Calculated properties

According to GGA-PBE, MnCoIn$_2$ (Fm$\bar{3}$m) (at 3 GPa) has a cell volume per atom of 16 Å3/atom.
Experiment gives unstrained GaSb (sphalerite, F-43m) a band gap of 0.7 eV. According to PBEsol+SOC, cubic gallium antimonide ((001) biaxial strain, ε = +2%) (remark: doubtful: the gap is so narrow that the bands may be crossed or inverted) has a theoretical minimum direct band gap of 0.090 eV.
According to AM05, ZrZn$_3$ (P6$_3$/mmc) has a density of states N(E) averaged over approximately E$_F$ ± 0.2 eV of 0.435 states/eV per atom.
At the PET-OMat-S (machine-learned potential) level, PbCd$_2$SSe$_2$ (Imm2) shows a cell volume per atom of 32 Å3/atom.
At the GGA-PBE level, CdAs (Pbca) shows a polycrystalline shear modulus in the Voigt-Reuss-Hill approximation of 21.60 GPa and a VRH-averaged elastic modulus E of 56.50 GPa.
According to GGA-PBEsol, PbTiTa$_2$Se$_8$ (Cm) has a cell volume per atom of 27 Å3/atom.
According to GGA-PBE, zincblende cobalt mononitride (uniaxially strained by -1.2% along [111]) has a cell volume per atom of 10 Å3/atom.
At the GGA-PBE level, ordered NiSi$_{0.25}$Ge$_{0.75}$ (Pm) (uniaxially strained by +1.5% along [100]) shows a cell volume per atom of 13 Å3/atom.
Experiment gives unstrained TiO2 (rutile, P42/mnm) a band gap of 3.06 eV (direct). At the PBE0 level, rutile (titanium dioxide) ((100) biaxial strain, ε = -3%) shows a theoretical energy band gap of 4.3 eV.
According to GGA-PBEsol, SnPb2S3 (Immm) (+4.5% biaxial strain in the (001) plane) (remark: without LO-TO splitting) has a highest phonon wavenumber at q = 0 (without LO–TO splitting) of 209 cm-1.
As measured, Cs2SrV4O12 (P4/mmm) has a volume of 18.40 Å³/atom (diffraction). According to GGA-PBEsol, Cs2SrV4O12 (P4/mmm) has a cell volume per atom of 18 Å3/atom.
According to r²SCAN, cubic Ba2RuSnO6 (Fm-3m) has a magnetic moment per atom of 0.2 μB/atom.
According to GGA-PBEsol, LiCaAlF6 (P-31c) (+0.75% biaxial strain in the (0001) plane) (remark: doubtful) has a directionally averaged hole effective mass (harmonic mean) of 7.518 mₑ.
According to GGA-PBEsol, ordered Ta$_{0.25}$Nb$_{0.75}$N (Pmm2) ((001)-plane biaxial strain: -1.5%, cell clamped out of plane) has a mean distance to the closest neighbouring atom of 2.167 Å, a shortest center-to-vertex distance in the Nb coordination polyhedron of 2.165 Å and a distance from Nb to its farthest first-shell neighbor of 2.183 Å.
As measured, unstrained SiC (F-43m) has a volume of 10.35 Å³/atom (diffraction). At the GGA-PBEsol level, zincblende silicon carbide ((110) biaxial strain, ε = +1.5%) shows a cell volume per atom of 11 Å3/atom.
According to GGA-PBE, Cu3TaTe4 (P-43m) has a minimum optical phonon frequency ω$_{min}$ at the Γ point (imaginary modes negative) of 62.85 cm-1, a mean high-frequency relative permittivity of 8.926, a n$_∞$ (orientational average) of 2.988 and a signed birefringence (n$_ε$ − n$_ω$) of 0.000.
At the LDA level, VTa$_2$N$_3$ (P$\bar{6}$m2) shows a cell volume per atom of 10 Å3/atom.
At the GGA-PBEsol level, monoclinic indium germanate (uniaxially strained by -2% along [010]) (remark: doubtful) shows a directionally averaged hole effective mass (harmonic mean) of 1.142 mₑ.
At the LDA (VWN) level, a 2D sheet of LaYGeI$_2$ (biaxially strained in plane by +1.5%) shows a directionally averaged hole effective mass (harmonic mean) of 0.496 mₑ.
At the GGA-PBEsol level, InGa$_2$Al$_3$P$_6$ (Pm) shows a cell volume per atom of 21 Å3/atom.
According to GGA-PBEsol, ordered Ga$_{0.5}$Al$_{0.5}$As (P3m1) has a minimum optical phonon frequency ω$_{min}$ at the Γ point (imaginary modes negative) of 40.94 cm-1.
Measurements on ZnS (F-43m) find a formation enthalpy of -202.9 kJ/mol, or -1.051 eV/atom (sphalerite, 298 K). At the LDA level, sphalerite (zinc sulfide) (remark: doubtful: it includes the strain energy of another functional's geometry) shows a ΔH$_f$ of -0.9 eV atom⁻¹.
As measured, ZrN (Fm-3m) has a Young's modulus of 495 GPa (fcc), a C12 of 88 GPa (295 K, neutron scattering) and a C44 of 138 GPa (295 K, neutron scattering). At the GGA-PBEsol level, rocksalt zirconium nitride (Fm$\bar{3}$m) shows a density of states N(E) averaged over approximately E$_F$ ± 0.2 eV of 0.326 states/eV per atom, a mean magnitude of the group velocity on the Fermi surface of 10.37 10⁵ m/s, a VRH-averaged elastic modulus E of 404.9 GPa, a C12 of 110.1 GPa and a C44 of 124.0 GPa.
At the rev-vdW-DF2 level, SnGeBi$_2$Te$_5$ (R3m) ((0001) biaxial strain, ε = -1.5%) shows an a-axis lattice constant of 4.287 Å, a cell length c of 55.18 Å, a theoretical density of 7.077 g/cc, a mean distance to the closest neighbouring atom of 3.015 Å, a shortest center-to-vertex distance in the Ge coordination polyhedron of 2.858 Å and a distance from Ge to its farthest first-shell neighbor of 3.235 Å.
At the mBJ level, GaAl$_6$BN$_8$ (P$\bar{4}$2m) (remark: doubtful) shows a directionally averaged hole effective mass (harmonic mean) of 1.293 mₑ.
At the MACE-MPA-0 (machine-learned potential) level, ordered In$_{0.5}$Ga$_{0.25}$Al$_{0.25}$Sb (Cm) ((001)-plane biaxial strain: +4.5%, cell clamped out of plane) shows an energy relative to the unstrained structure of 38.60 meV atom⁻¹ and an average in-plane stress (tensile positive) of 3.787 GPa.
At the GGA-PBEsol level, Co$_2$AgCu$_2$ (C2/m) (uniaxially strained by +1% along [001]) shows an a-axis lattice constant of 8.061 Å, a b-axis lattice constant of 3.484 Å, a cell length c of 5.902 Å, a theoretical density of 9.650 g/cc, a mean distance to the closest neighbouring atom of 2.486 Å and a shortest center-to-vertex distance in the Co coordination polyhedron of 2.448 Å.
At the GGA-PBEsol level, NbZr3O8 (P-4m2) (-3% biaxial strain in the (001) plane, other dimensions held) (remark: doubtful) shows a density of states N(E) averaged over approximately E$_F$ ± 0.4 eV of 0.269 states/eV per atom and an energy relative to the unstrained structure of 41.43 meV atom⁻¹.
In experiments on unstrained SiO2 (P42/mnm), the optical gap is 8.75 eV (single crystal, 290 K, optical absorption threshold). According to HSE06+D3(BJ)-ATM, orthorhombic tridymite (silica) (C222$_1$) (uniaxially strained by +4.5% along [010]) has a theoretical minimum direct band gap of 7.236 eV.
At the SCAN level, ordered Sc$_{0.5}$Al$_{0.5}$N (Cm) ((010) biaxial strain, ε = -0.5%) shows a directionally averaged hole effective mass (harmonic mean) of 2.843 mₑ.
According to GGA-PBEsol, β-tellurium trioxide ((0001) biaxial strain, ε = -1.5%) has an ε$_⊥$ (normal to the (0001) plane) of 0.967 %.
At the GGA-PBE level, Ni2Al2Si (P63/mmc) shows a theoretical band gap on the k-point mesh, which may exceed the true gap (0 if below 0.1 eV) of 0.00 eV.